With DFT (r2SCAN), we obtain for Ta<sub>2</sub>Ni<sub>2</sub>Zn<sub>3</sub> [C2/m, no. 12] a volume of 13.9 Å³ per atom. Calculations on VCrPt<sub>6</sub> [P4/mmm, no. 123] ((001)-plane biaxial strain: -0.75%) with DFT (r2SCAN) yield a volume of 14.7 Å³ per atom. With DFT-PBEsol, we obtain for CoPdZnO<sub>4</sub> [Imma, no. 74] a volume of 10.4 Å³ per atom. With DFT (r2SCAN), we obtain for PbGe<sub>2</sub>Si<sub>5</sub> [Pmm2, no. 25] (P = 2 GPa) a volume of 22.2 Å³ per atom. Calculations on BaLaFeRuO<sub>6</sub> [I-4, no. 82] with DFT-PBEsol (remark: doubtful: a missing or small moment may come from starting with too little spin, or none) yield a volume of 12.2 Å³ per atom. Calculations on Sc<sub>4</sub>In<sub>2</sub>GaN<sub>7</sub> [I4mm, no. 107] with MACE-MPA-0 (machine-learned potential) yield a volume of 11.7 Å³ per atom. With hybrid DFT (HSE06), we obtain for MnNi2Al3 [P4/mmm] (remark: not the ground state; doubtful) a volume of 12.8 Å³ per atom. Calculations on Sr<sub>2</sub>RuMnO<sub>6</sub> [I4/m, no. 87] with DFT-PBEsol (remark: not the ground state) yield a volume of 11.3 Å³ per atom. With rev-vdW-DF2, we obtain for HfPt<sub>2</sub>Se<sub>6</sub> [C2/m, no. 12] a volume of 23.4 Å³ per atom. With r2SCAN+D3(BJ), we obtain for C<sub>16</sub>H<sub>12</sub>Te<sub>2</sub> [P2<sub>1</sub>/c, no. 14] a volume of 11.9 Å³ per atom. With rVV10, we obtain for C<sub>2</sub>H<sub>8</sub>ClNOGe [P-1, no. 2] a volume of 10.9 Å³ per atom. With hybrid DFT (HSE06), we obtain for HfMoSi<sub>2</sub>C<sub>4</sub> [P3m1, no. 156] a volume of 12.3 Å³ per atom. With hybrid DFT (HSE06), we obtain for AlTaNi<sub>2</sub> [P4/mmm, no. 123] a volume of 12.8 Å³ per atom. Calculations on C<sub>14</sub>H<sub>12</sub>O<sub>8</sub>S<sub>4</sub> [P-1, no. 2] with rVV10 yield a volume of 11.0 Å³ per atom. Measurements on C14H12O8S4 (P-1) find a volume of 11.43 Å³/atom (100 K, diffraction). Calculations on C20H20S2 [P-1] (at 1 GPa) with HSE06+D3 yield a volume of 8.9 Å³ per atom. Experimentally, C20H20S2 (P-1) at ambient pressure has a volume of 10.03 Å³/atom (300 K, diffraction). With DFT (r2SCAN), we obtain for Cu<sub>2</sub>Co<sub>2</sub>In<sub>3</sub>Sn [Pmm2, no. 25] a volume of 17.1 Å³ per atom. With GFN1-xTB (tight binding), we obtain for fcc Ag a volume of 18.9 Å³ per atom. Measurements on it find a volume of 17.06 Å³/atom (diffraction). With EAM (force field), we obtain for Pd<sub>3</sub>PtNi<sub>6</sub> [Pm, no. 6] (ordered Pm structure with 54% unlike-atom pairs) a volume of 12.6 Å³ per atom. Calculations on Sn4N5 [C2/m] with DFT (r2SCAN) yield a volume of 13.7 Å³ per atom. With MACE-MPA-0 (machine-learned potential), we obtain for ScFe<sub>2</sub>Ga<sub>4</sub> [I4/mmm, no. 139] (P = 2 GPa) a volume of 14.4 Å³ per atom. With PBE+U, we obtain for In<sub>2</sub>NiFeF<sub>7</sub> [Imm2, no. 44] a volume of 15.7 Å³ per atom. Calculations on WP [I4<sub>1</sub>md, no. 109] with HISS+SOC yield a volume of 14.1 Å³ per atom. In the lab, WP (Pnma) shows a volume of 14.39 Å³/atom (diffraction). With DFT-PBEsol, we obtain for YS [P6<sub>3</sub>/mmc, no. 194] (NiAs-type input structure) a volume of 20.8 Å³ per atom. As measured, YS (Fm-3m) has a volume of 20.65 Å³/atom (diffraction). With DFT (r2SCAN), we obtain for Li<sub>2</sub>ZnSnS<sub>4</sub> [Pc, no. 7] a volume of 21.4 Å³ per atom. With DFT (r2SCAN), we obtain for TiTaO<sub>4</sub> [P2<sub>1</sub>/c, no. 14] a volume of 11.2 Å³ per atom. With DFT (LDA), we obtain for Al4BP5 [R3m] a volume of 18.5 Å³ per atom. Calculations on Ru<sub>3</sub>AlCo<sub>3</sub> [R3m, no. 160] (-3.6% uniaxial deformation along [0001]) with DFT-PBEsol (remark: not the ground state) yield a volume of 12.1 Å³ per atom. With DFT (LDA), we obtain for Sb<sub>4</sub>S<sub>3</sub>Se<sub>2</sub>Te [P3m1, no. 156] a volume of 25.5 Å³ per atom. With DFT (r2SCAN), we obtain for NiCu<sub>4</sub>Al<sub>2</sub> [R-3m, no. 166] (+0.8% uniaxial deformation along [11-20]) a volume of 12.2 Å³ per atom. Calculations on Ir<sub>2</sub>InB [Cmcm, no. 63] (+0.5% uniaxial deformation along [010]) with PET-OMat-S (machine-learned potential) yield a volume of 14.1 Å³ per atom. Calculations on FeCo<sub>2</sub>Pt<sub>4</sub>Ni [P2/m, no. 10] ((100)-plane biaxial strain: +1%) with EAM (force field) yield a volume of 12.8 Å³ per atom. Calculations on Sn2Pb2SSe3 [P3m1] with PET-OMAD-S (machine-learned potential) yield a volume of 32.7 Å³ per atom.